1. Ni3Cu3V2 in Pmmm, no. 47, +1.2% uniaxial strain along [010]: GGA-PBEsol net spin moment 0.6 Bohr magnetons per atom
2. α-cristobalite silicon dioxide in P41212, no. 92: HSE computed E_gap 7.4 eV [measured: SiO2 (quartz, P3121): band gap 9.0 eV (approximate)]
3. SnWS4 in R3m: rVV10 Voigt–Reuss–Hill shear modulus 25.93 GPa, Hill Young's modulus E_H 65.68 GPa, Poisson's ratio (Voigt–Reuss–Hill average) 0.267
4. Mo3Nb2Se10 in Cm, no. 8, -3.6% biaxial strain in the (001) plane: r2SCAN+rVV10 DOS within ~0.4 eV of E_F 0.284 states/eV per atom, total energy per atom referenced to zero strain 23.14 meV atom⁻¹, mean in-plane normal stress in the tension-positive convention -5.359 GPa
5. TiMo2S8 in P-3m1: rev-vdW-DF2 average volume per atom 24 Å3/atom
6. RbKNaAs in P63mc: PET-MAD-S 1.6 (machine-learned potential) softest optical mode frequency at q = 0 (negative if unstable) 47.30 1/cm
7. BaAg2As2 in I4/mmm, at 2 GPa: SevenNet-l3i5 (machine-learned potential) average volume per atom 23 Å3/atom [measured: BaAg2As2 (I4/mmm) at ambient pressure: volume 23.02 Å³/atom (295 K, diffraction)]
8. Co2AgCu in R-3m, spins up-up-down-down: GGA-PBEsol DOS within ~0.4 eV of E_F 1.470 states/eV per atom, largest atomic spin magnetic moment 1.372 Bohr magnetons
9. Zn2SeS in Pmc21, no. 26: DSH computed smallest valence-to-conduction band gap at the same k-point 3.232 eV, median ħω of optical transitions 7.459 eV
10. Ni2PtCu4Al3 in P3m1, at 8 GPa: r²SCAN average volume per atom 13 Å3/atom
11. Sr3Al3Ge2TaO14 in P321: SCAN effective mass of electrons 0.47 m₀
12. Al3Ni4W in I4/mmm, no. 139: RPA@r2SCAN formation energy from the elements -0.3 eV per atom